DFT results

With DFT (PBE), we obtain for SnSi3Ge4 (space group Amm2) (under -2% of biaxial strain in the (001) plane) a lattice parameter a of 3.979 Å, a unit-cell parameter b of 7.976 Å and a c-axis lattice parameter of 11.70 Å.

With r2SCAN meta-GGA, we obtain for In substituting for Pt (site 1 of 3) in Y3Pt4 (space group R-3) (1 in 16) a lattice parameter a of 13.32 Å, a c-axis lattice parameter of 5.681 Å, an average bond length at the dopant site (8 nearest neighbors) of 2.989 Å and a relative change in volume per atom of 1.420 %.

Calculations on hexagonal H₂CdO₂ (at a (0001) biaxial strain of +1%, indices referred to the ordered structure's axes) with PBE+D3(BJ) yield a lattice parameter a of 3.578 Å and a c-axis lattice parameter of 4.556 Å. When unstrained H2CdO2 (hexagonal, P-3m1) is measured, a = 3.487, c = 4.679 Å.

With DFT (PBEsol), we obtain for fergusonite lanthanum niobate (space group C2/c) a lattice parameter a of 7.591 Å, a unit-cell parameter b of 11.49 Å and a c-axis lattice parameter of 5.368 Å. When it is measured, a = 7.358, b = 11.538, c = 5.213 Å (single crystal, single-crystal X-ray diffraction, on the paper's own axes).